Calculations on VP2O7 [#14] (-2.4% biaxial strain in the (001) plane) with RPBE yield a magnetization M of 0.1 Bohr magnetons per atom.

Calculations on Ba4CaCr5O15 [#83] with PBE+U yield a magnetization M of 0.4 Bohr magnetons per atom.

Calculations on CdI2-type FeCl2 (on the lattice of FeBr2) with rev-vdW-DF2 yield a magnetization M of 1.3 Bohr magnetons per atom. Experimentally, unstrained FeCl2 (R-3m) has a saturation moment per atom of 1.467 μB (single crystal, in a saturating field, 4.2 K, saturation magnetisation above the metamagnetic transition).

Calculations on Li3FeN2 [#72] with PBE yield a magnetization M of 0.2 Bohr magnetons per atom.

With PBE, we obtain for TiTa3Co8 [#115] (on the lattice of TiMo3Co8) a magnetization M of 0.2 Bohr magnetons per atom.

Calculations on an ultrathin sheet of CrNbSe4 (-1.2% biaxial strain in its plane) with revPBE yield a magnetization M of 0.5 Bohr magnetons per atom.

Calculations on Fe2Co [Fmmm] (+1.5% biaxial strain in the (010) plane) with PBEsol yield a magnetization M of 2.2 Bohr magnetons per atom.

Calculations on CrVBi2 [#164] with PBEsol yield a magnetization M of 1.2 Bohr magnetons per atom.